Calculated properties

At the DFT (r2SCAN) level, AmLi2N2 [P-3m1] shows a μ_Am of 5.06 Bohr magnetons and a μ_N of -0.31 Bohr magnetons. According to DFT (r2SCAN), Co2CrMo [Fm-3m] has a μ_Mo of 0.21 Bohr magnetons, a μ_Cr of 2.61 Bohr magnetons and a μ_Co of 1.53 Bohr magnetons. At the r2SCAN+U level, PuScLiCl6 [P-31c] shows a μ_Sc of 0.14 Bohr magnetons and a μ_Pu of 5.40 Bohr magnetons. At the r2SCAN+rVV10 level, SnCeNa2Se4 [P2/m] shows a μ_Ce of 0.79 Bohr magnetons. At the DFT (r2SCAN) level, FeLa15Ge9 [P63mc] shows a μ_Fe of 0.06 Bohr magnetons. According to DFT (r2SCAN), Co2Fe3V [C2/m] has a μ_V of -0.71 Bohr magnetons. According to DFT (r2SCAN), LiTlRu2O8 [R-3] has a μ_Ru of 0.39 Bohr magnetons. At the r2SCAN+rVV10 level, PaTe3 [P21/m] shows a μ_Pa of 0.53 Bohr magnetons. According to DFT (r2SCAN), Ni2CeSrP2 [P-3m1] has a μ_Ce of 0.51 Bohr magnetons and a μ_Ni of -0.05 Bohr magnetons. According to DFT (r2SCAN), MnNi4 [I4/m] has a μ_Mn of 3.56 Bohr magnetons and a μ_Ni of 0.78 Bohr magnetons. When Ni0.8Mn0.2 (alloy) is measured, the ordered moment is 0.98 μB (for Mn, 96 K, in 20 kOe field, neutron diffuse scattering). When Ni0.8Mn0.2 (alloy, Fm-3m) is measured, the ordered moment is 0.3 μB (for Ni, polarized-neutron diffuse scattering). At the r2SCAN+U level, Cr2CeTlO8 [C2/m] shows a μ_Ce of 0.95 Bohr magnetons. At the DFT (r2SCAN) level, FeMnSi [Pnma] shows a μ_Mn of 3.14 Bohr magnetons, a μ_Fe of 2.14 Bohr magnetons and a μ_Si of -0.14 Bohr magnetons. At the DFT (r2SCAN) level, PtPd9Co2 [P4/mmm] shows a μ_Co of 2.32 Bohr magnetons and a μ_Pt of 0.22 Bohr magnetons. According to r2SCAN+rVV10, C16H32CuN14O6 [P-1] has a μ_Cu of 0.63 Bohr magnetons. At the DFT (r2SCAN) level, AgYCa2 [P4mm] shows a μ_Y of 0.10 Bohr magnetons. At the r2SCAN+rVV10 level, ZrRb3Sb2Te6 [C2/m] shows a μ_Zr of 0.52 Bohr magnetons and a μ_Sb of 0.09 Bohr magnetons. According to r2SCAN+U, TlNiOs2O8 [P-3] has a μ_Ni of -1.58 Bohr magnetons and a μ_Os of 0.46 Bohr magnetons. At the r2SCAN+rVV10 level, CeRbSiS4 [P21] shows a μ_Ce of 0.99 Bohr magnetons. At the DFT (r2SCAN) level, Ir3CoYb2 [R-3m] shows a μ_Yb of 0.29 Bohr magnetons, a μ_Co of 1.61 Bohr magnetons and a μ_Ir of 0.18 Bohr magnetons. At the DFT (r2SCAN) level, GaFeIr2 [Fm-3m] shows a μ_Ir of 0.57 Bohr magnetons and a μ_Fe of 3.40 Bohr magnetons. According to DFT (r2SCAN), BiZn2Zr5 [I4/mcm] has a μ_Bi of -0.05 Bohr magnetons. At the DFT (r2SCAN) level, PuNiLaS4 [P21/m] shows a μ_Ni of -0.77 Bohr magnetons and a μ_Pu of 4.61 Bohr magnetons. According to DFT (r2SCAN), PuYbO4 [R-3m] has a μ_Yb of -0.91 Bohr magnetons and a μ_Pu of 2.86 Bohr magnetons. At the r2SCAN+U+rVV10 level, Mn2PbRbCl8 [P-3] shows a μ_Pb of -0.12 Bohr magnetons and a μ_Mn of 4.18 Bohr magnetons. At the DFT (r2SCAN) level, FeNiRh2 [I-4m2] shows a μ_Fe of 3.28 Bohr magnetons and a μ_Ni of 0.87 Bohr magnetons. At the r2SCAN+U level, WCsF6 [C2/c] shows a μ_W of 0.44 Bohr magnetons. At the DFT (r2SCAN) level, ZrMg2BiO6 [R3] shows a μ_Bi of 0.11 Bohr magnetons. At the DFT (r2SCAN) level, GaPd14Ni [Amm2] shows a μ_Ni of 1.18 Bohr magnetons. At the DFT (r2SCAN) level, Y6CoS5 [C2/m] shows a μ_Co of -0.88 Bohr magnetons. At the DFT (r2SCAN) level, PtRh5Fe4 [P4/mmm] shows a μ_Pt of 0.42 Bohr magnetons. At the DFT (r2SCAN) level, Al4Ag4Ba3 [I-43m] shows a μ_Ba of 0.04 Bohr magnetons. At the r2SCAN+rVV10 level, UHgCl4 [C2/c] shows a μ_U of 1.87 Bohr magnetons.